Benchmark for CsCu3O2 (P-3m1)

Volume. Experiment gives 21.65 Å³/atom (diffraction). Calculations give 21.04 Å³/atom with DFT-r2SCAN, 20.23 Å³/atom with vdW-DF3-opt2, 21.88 Å³/atom with SevenNet-l3i5 (machine-learned potential), 22.28 Å³/atom with PBE+U, 20.88 Å³/atom with r2SCAN+U, 20.32 Å³/atom with PBEsol+U, 20.15 Å³/atom with r2SCAN+rVV10, 20.47 Å³/atom with DFT-PBEsol, 18.92 Å³/atom with PBEsol+D3(BJ), 22.44 Å³/atom with DFT-PBE, 22.55 Å³/atom with DFT-HSE06 and 19.99 Å³/atom with PET-MAD-S 1.6+D3(BJ) (machine-learned potential).

Lattice constant a. Experiment gives 5.25 Å (diffraction). Calculations give 5.102 Å with DFT-r2SCAN, 5.213 Å with DFT-PBE and 5.288 Å with DFT-HSE06.

Lattice constant c. Experiment gives 5.442 Å (diffraction). Calculations give 5.591 Å with DFT-r2SCAN and 5.595 Å with DFT-HSE06.